| formula | space group | case | functional | remark | result | experimental value |
|---|---|---|---|---|---|---|
| rutile RuO2 | - | - | WC | - | density of electronic states g(E) within roughly 0.2 eV on either side of the Fermi level 0.563 states/eV per atom | - |
| ilmenite-type MgGeO3 | R-3 | - | PBEsol | - | volume per atom 9.8 Å3/atom | volume = 9.67 Å³/atom (diffraction) |
| ZrTaC2 | P4/mmm | - | PET-OMAD-S (machine-learned potential) | - | volume per atom 11.7 Å3/atom | - |
| NbRhCoAl | P4mm, #99 | - | MACE-MPA-0 (machine-learned potential) | - | volume per atom 14.0 Å3/atom | - |
| TlSe-type TlInS2 | - | - | PET-MAD-S 1.6 (machine-learned potential) | - | volume per atom 26.2 Å3/atom | TlInS2 (P63/mmc): volume = 23.63 Å³/atom (diffraction) |
| KLiTe | P4/nmm, #129 | at 2 GPa | PBEsol | doubtful | hole conductivity effective mass (directional harmonic mean) 0.590 mₑ | - |
| cubic SrF2 | - | -1.2% biaxial strain in the (001) plane | PBEsol | - | calculated min. direct gap 6.981 eV | - |
| HfNiSi | F-43m | at 8 GPa | r2SCAN | - | volume per atom 15.2 Å3/atom | - |
| YGaN2 | P3m1, #156 | - | PBEsol | doubtful | static dielectric constant 14.3 | - |
| Ni2AgSi | Fm-3m, #225 | - | LDA | - | formation energy -0.12 eV/atom | - |
| SrMg3O4 | Pm-3m, #221 | - | PBE+D3(BJ) | - | bulk modulus B 128 GPa | - |
| RbO3Br | R3m | -1% biaxial strain in the (0001) plane | WC | - | E(ε) − E(0) 0.523 meV atom⁻¹; mean in-plane stress (negative in compression) -0.458 GPa | - |
| YHg | Pm-3m | - | LDA | - | density of electronic states g(E) within roughly 0.4 eV on either side of the Fermi level 0.970 states/eV per atom | - |
| Cu2SiO3 | Cmc21, #36 | - | PBEsol | - | hole conductivity effective mass (directional harmonic mean) 1.759 mₑ; VRH shear modulus G 18.53 GPa; Hill-averaged Young's modulus 50.86 GPa; ν (Hill average) 0.372; polycrystalline longitudinal sound velocity 4.369 km s⁻¹ | - |
| SnP3 | R-3m, #166 | - | PBEsol | - | density of electronic states g(E) within roughly 0.2 eV on either side of the Fermi level 0.236 states/eV per atom | - |
| TiAl | Pnma, #62 | - | PBEsol | - | ρ 3.929 g/cm^3; average distance from each atom to its closest neighbor 2.710 angstrom; unit cell dimension a 5.203 angstrom; unit-cell edge length b 4.481 angstrom; c-axis length 5.428 angstrom; average Al-site bond length (9 nearest neighbors) 2.765 angstrom | TiAl (P4/mmm): density = 3.9 g/cm³ |
| B2 RuGa | Pm-3m | at 6 GPa | LDA | - | density of electronic states g(E) within roughly 0.2 eV on either side of the Fermi level 0.837 states/eV per atom; Fermi-surface average of v_F 5.040 10⁵ m/s; ħω_p (directional average) 7.814 eV; directionally averaged resistivity–mean free path product 5.553 10⁻¹⁶ Ω m² | - |
| BaGaGeH | P3m1 | - | PET-OMAD-S (machine-learned potential) | - | VRH shear modulus G 30.56 GPa; Hill-averaged Young's modulus 74.92 GPa; C11 104.5 GPa; C12 28.19 GPa; C13 26.23 GPa; C33 56.67 GPa | - |
| rock-salt LaSe | Fm-3m | - | PBE | - | density of electronic states g(E) within roughly 0.2 eV on either side of the Fermi level 0.540 states/eV per atom; Fermi-surface average of v_F 7.956 10⁵ m/s | - |
| face-centered cubic Rb | - | - | r2SCAN | - | volume per atom 95.4 Å3/atom | Rb (Im-3m): volume = 88.70 Å³/atom (90 K, diffraction) |
| RbI | Pm-3m, #221 | on the lattice of CsI | r2SCAN | - | calculated bandgap 3.82 eV | unstrained RbI (Fm-3m): optical gap = 5.7 eV (lowest absorption peak) |
| InAlNSb | R3m, #160 | - | r2SCAN | - | ρ × λ parallel to the c axis 65.34 10⁻¹⁶ Ω m² | - |
| rhombohedral CdTiO3 | - | - | GLLB-SC | - | calculated min. direct gap 5.291 eV | CdTiO3 (R-3): band gap = 4.03 eV (film, 174.85 nm, UV-Vis transmission) |
| RuMo3N4 | P-6m2, #187 | - | RPBE | doubtful: it includes the strain energy of another functional's geometry | formation energy -0.11 eV/atom | - |